When fluorite thorium dioxide is calculated with AM05, the atomic volume is 14.4 Å^3/atom. In experiments on it, the volume is 14.63 Å³/atom (diffraction).
When orthoferrite TbFeO3 is calculated with PBE0 (remark: 4f moments left out), the μ_spin(Fe) is 3.98 μ_B. As measured, it has an ordered moment of 4.8 μB (for Fe, 1.5 K, neutron diffraction).
We ran PBE+D3 on RbCuZrSe3 (Cmcm) and found that its cell parameter a is 3.861 Å, its b-axis length is 15.060 Å and its unit cell dimension c is 10.116 Å. In experiments on it, a = 3.895 Å (single crystal, 293 K, single-crystal X-ray diffraction, on the paper's own axes).
We ran MS2 on Nb5Ge3 (I4/mcm) and found that its magnetic moment is 0.00 μB/atom.
When PrRu4P12 (Im-3) is calculated with PBE0 (remark: 4f moments left out), the magnetic moment is 0.03 μB/atom.
We ran DFT-LDA on rock-salt lithium chloride (Fm-3m) and found that its TO phonon wavenumber at the Brillouin zone centre is 228 1/cm. Experimentally, LiCl (Fm-3m) has a zone-centre TO phonon of 191 cm⁻¹ (infrared reflectivity oscillator fit).
When LuMnO3 (lutetium manganite) (P63cm) is calculated with BLYP, the G (polycrystalline average) is 74.1 GPa, the Young's modulus (isotropic average) is 191 GPa, the isotropic Poisson's ratio is 0.289, the C11 is 212 GPa, the C12 is 97.2 GPa and the C13 is 115 GPa.
We ran DFT (PBE) on TbScO3 (terbium scandate) (Pnma) and found that its cell parameter a is 5.754 Å, its b-axis length is 7.993 Å and its unit cell dimension c is 5.470 Å. As measured, TbScO3 (Pnma) has a = 5.73, b = 7.916, c = 5.464 Å (orthorhombic perovskite, Pnma setting, powder X-ray diffraction, on the paper's own axes).
We ran HSEsol on aluminate sodalite Ca4Al6WO16 (I-43m) and found that its cell parameter a is 9.317 Å. Experimentally, it has a = 9.29 Å (diffraction).
When Heusler Ni2MnSn is calculated with r2SCAN meta-GGA, the magnetic moment is 1.11 μB/atom. In experiments on Ni2MnSn (Fm-3m), the saturation moment per atom is 1.05 μB (L21, spontaneous magnetisation at 4.2 or 5 K).
We ran HSE06+D3 on monoclinic NaSbS2 (C2/c) and found that its calculated E_gap is 1.10 eV. Experiment gives it an optical gap of 1.73 eV (at room temperature, by diffuse reflectance, on a powder).
We ran PBE0 on BaGa2Si2O8 (C2/c) and found that its E_form is -2.69 eV/atom.
When Cu3Au-type HfRh3 is calculated with HSE06 hybrid DFT, the cell parameter a is 3.904 Å. When it is measured, a = 3.916 Å (Cu3Au type).
We ran r2SCANh on spinel LiTi2O4 (Fd-3m) and found that its atomic volume is 10.5 Å^3/atom. Measurements on it find a volume of 10.55 Å³/atom (diffraction).
We ran DD-r2SCANH with spin-orbit coupling on tetragonal lead titanate (structure from r2SCAN relaxation) and found that its calculated smallest direct band-gap energy Eg,dir is 4.19 eV.
We ran HSE06 hybrid DFT on zinc-blende AlAs (F-43m) (on the r2SCAN structure) and found that its calculated smallest direct band-gap energy Eg,dir is 2.87 eV. In experiments on it, the smallest direct gap is 3.02 eV (zincblende, 300 K, earlier measurement quoted from literature).
When NdAlO3 (R-3c) is calculated with HSEsol, the cell parameter a is 5.291 Å and the unit cell dimension c is 12.788 Å. As measured, it has a = 5.322, c = 12.916 Å.
When Ag2Nb(S2)(P2S6) (Pnma) is calculated with r2SCAN0, the calculated E_gap is 3.62 eV.
When RuIn3 (P42/mnm) (structure from r2SCAN relaxation) is calculated with LC-ωPBE, the calculated E_gap is 4.17 eV.
We ran HSE06 hybrid DFT on spinel mercury chromium selenide and found that its magnetic moment is 0.86 μB/atom. When it is measured, the net moment is 0.857 μB/atom (give or take 0.1, at 2 K, by magnetometry, on a single crystal).
When Mn3Si (trimanganese silicide) (Fm-3m) is calculated with rVV10, the μ_spin(Mn) is 1.99 μ_B. In experiments on it, the ordered moment is 0.19 μB (single crystal, for Mn, single-crystal neutron diffraction).
We ran MS2 on In4Se3 (tetraindium triselenide) (Pnnm) and found that its atomic volume is 27.5 Å^3/atom.
When CsCdInTe3 (C2/c) (on the r2SCAN+rVV10 structure) is calculated with r2SCAN+rVV10 with independent particles and HSE06's gap, where absorption reaches 1 per μm, the calculated opt. band gap is 2.15 eV. In experiments on CsCdInTe3 (C2/c), the band gap is 1.78 eV (direct).
We ran revPBE on hcp ruthenium and found that its atomic volume is 13.9 Å^3/atom. In experiments on it, the volume is 13.55 Å³/atom (diffraction).